Calculated properties

Calculations on Ca₃CoO₉Re₂ (space group Cmcm, no. 63) with PBE+U yield a heat of formation of -2.41 eV atom⁻¹.

When O3SiZn (ilmenite) is measured, the bulk modulus is 216 GPa (K' assumed 4, static compression XRD). With DFT-PBE, we obtain for O₃SiZn (space group Ibam, no. 72) (started as C2/c) an incompressibility of 115 GPa.

With rev-vdW-DF2, we obtain for PtNi4Si5 (space group P4/mmm) a heat of formation of -0.24 eV atom⁻¹.

Calculations on BAlAs2 (space group P3m1) with PET-OMat-S (machine-learned potential) yield a heat of formation of 0.00 eV atom⁻¹.

Calculations on Al₂Ni₃Ti₃ (space group Pm, no. 6) (+1% biaxial strain in the (001) plane) with DFT-PBEsol yield a maximum distance from Al to its first-shell neighbors of 3.036 Å and an εzz (z normal to the (001) plane) of -1.103 %.

Experimentally, unstrained Te (P3121) has a band gap of 0.33 eV (298 K). Calculations on Te-I (+2% biaxial strain in the (0001) plane) with PBE+D3(BJ) (remark: doubtful: the gap is so narrow that the bands may be crossed or inverted) yield a calculated direct band gap of 0.134 eV.

With DFT-PBEsol, we obtain for IrSi₄Ti₃ (space group Pm, no. 6) an atomic volume of 14.1 Å3/atom.

With WC, we obtain for B2 TiZn (space group Pm3̄m, no. 221) (-1.6% biaxial strain in the (001) plane) a calculated energy band gap of 0.00 eV.

As measured, unstrained SiTi (Pnma) has a band gap of 0 eV (metallic, no gap). Calculations on SiTi (space group Cmmm, no. 65) (-3% biaxial strain in the (001) plane) with DFT (LDA) yield a calculated energy band gap of 0.00 eV.

Calculations on Ruddlesden-Popper HfO₄Sr₂ (space group I4/mmm, no. 139) with DFT (r2SCAN) yield an atomic volume of 15.2 Å3/atom.

Experiment gives HfN (Fm-3m) a shear modulus of 141 GPa (isotropic average), a Young's modulus of 464 GPa (NaCl type), a C11 of 679 GPa (295 K, neutron scattering) and a C12 of 119 GPa (rock salt). With DFT-PBE, we obtain for rock-salt HfN (space group Fm3̄m, no. 225) a mean density of states in a window of roughly ±0.2 eV centred on EF of 0.298 states/eV per atom, a mean magnitude of the group velocity on the Fermi surface of 11.15 10⁵ m/s, a modulus of rigidity (Hill average) of 155.6 GPa, a polycrystalline Young's modulus (Hill) of 392.1 GPa, an elastic stiffness constant C11 of 599.6 GPa and an elastic stiffness constant C12 of 109.4 GPa.

Calculations on MoW (space group I4₁/amd, no. 141) with vdW-DF2 yield an atomic volume of 16.9 Å3/atom.

With DFT (LDA), we obtain for BGaSbTi₆ (space group P6̄, no. 174) (+0.5% uniaxial strain along [0001]) a mean density of states in a window of roughly ±0.2 eV centred on EF of 0.702 states/eV per atom.

Calculations on As₂Ni₄Ti (space group P4₂/mnm, no. 136) (+1.5% uniaxial strain along [110]) with revPBE yield a mean density of states in a window of roughly ±0.4 eV centred on EF of 0.816 states/eV per atom.

Measurements on unstrained HfO2 (monoclinic, P21/c) find a smallest direct gap of 5.61 eV (powder, 300 K, diffuse reflectance). With HSE06@PBE, we obtain for m-HfO₂ (-3% uniaxial strain along [100]) a calculated direct band gap of 5.961 eV.

With DFT (r2SCAN), we obtain for B2 NiGa (space group Pm-3m) a mean density of states in a window of roughly ±0.2 eV centred on EF of 0.408 states/eV per atom and a mean magnitude of the group velocity on the Fermi surface of 7.323 10⁵ m/s.